formula & space group & case & functional & remark & highest zone-center phonon frequency [cm⁻¹] & measured \\
\hline
cubic MgTe & F$\bar{4}$3m & under uniaxial strain of +2% in the [001] direction & DFT (PBEsol) & without LO-TO splitting & 240 & unstrained MgTe (phase not stated): zone-centre TO phonon 235 cm⁻¹ (300 K, Raman spectroscopy) \\
trigonal Nb$_{2}$Os & P$\bar{3}$m1 & - & DFT (PBEsol) & without LO-TO splitting & 253 & - \\
NiInSn & Ima2 & on the lattice of AgInSn & PET-OMat-S (machine-learned potential) & without LO-TO splitting & 106 & - \\
rhombohedral Zn$_{7}$S$_{3}$SeTe$_{3}$ & R3m & - & DFT (PBEsol) & without LO-TO splitting & 325 & - \\
trigonal CdClI & P3m1 & - & r²SCAN+rVV10 & without LO-TO splitting & 189 & - \\
Pd2Si & Fm-3m & - & HISS & without LO-TO splitting & 311 & - \\
cubic BiTe & Fm$\bar{3}$m & - & DFT-LDA & without LO-TO splitting & 105 & BiTe (P-3m1): highest zone-centre phonon 128 cm⁻¹ (film, Raman at room temperature) \\
rhombohedral MnCo$_{2}$Zn$_{4}$ & R$\bar{3}$m & - & r2SCAN meta-GGA & doubtful: the cells may differ in a second way, such as a distortion that only some of them made, so their differences needn't come from the stated change; without LO-TO splitting & 248 & - \\
monoclinic K$_{2}$YInO$_{4}$ & P2/m & - & DFT (PBEsol) & without LO-TO splitting & 498 & - \\
orthorhombic IrGaAl$_{2}$ & Cmcm & - & DFT (PBEsol) & without LO-TO splitting & 425 & - \\
tetragonal YSc$_{2}$GaN & P4/mmm & - & SevenNet-l3i5 (machine-learned potential) & without LO-TO splitting & 415 & - \\
TaNi6Sn & P4/mmm & - & MACE-MPA-0 (machine-learned potential) & without LO-TO splitting & 246 & - \\
tetragonal SrCa$_{2}$SnO & P4/mmm & - & DFT (PBEsol) & without LO-TO splitting & 316 & - \\
tetragonal AlNb$_{4}$ & I4/m & lattice fixed to that of AlW$_{4}$ & r2SCAN meta-GGA & without LO-TO splitting & 338 & - \\
trigonal Ba$_{3}$Zr$_{2}$PbO$_{9}$ & P$\bar{3}$m1 & - & DFT (PBEsol) & without LO-TO splitting & 772 & - \\
CsRb2BiF6 & R3 & - & r2SCAN meta-GGA & without LO-TO splitting & 427 & - \\
orthorhombic Ti$_{3}$WN$_{2}$ & Imma & - & HSE06 hybrid DFT & without LO-TO splitting & 695 & - \\
chalcopyrite MgSiN$_{2}$ & I$\bar{4}$2d & - & HSE06 hybrid DFT & without LO-TO splitting & 900 & MgSiN2 (wurtzite-derived orthorhombic, Pna21): highest zone-centre phonon 1026 cm⁻¹ (powder, Raman) \\
SBr & Aea2 & at 4 GPa & rVV10 & without LO-TO splitting & 522 & - \\
orthorhombic Hf$_{3}$TaCN$_{3}$ & Pmmm & - & DFT (PBEsol) & without LO-TO splitting & 629 & - \\
tetragonal TiNiPd$_{2}$ & P4/mmm & under 3 GPa pressure & EAM (force field) & without LO-TO splitting & 289 & - \\
cubic MnCoNiTl & F$\bar{4}$3m & - & DFT (PBEsol) & without LO-TO splitting & 226 & - \\
RbIrSe2 & R3m & - & r2SCAN meta-GGA & without LO-TO splitting & 214 & - \\
BaCdS2O8 & R-3 & on the lattice of BaMgS2O8 & DFT (PBEsol) & without LO-TO splitting & 1151 & - \\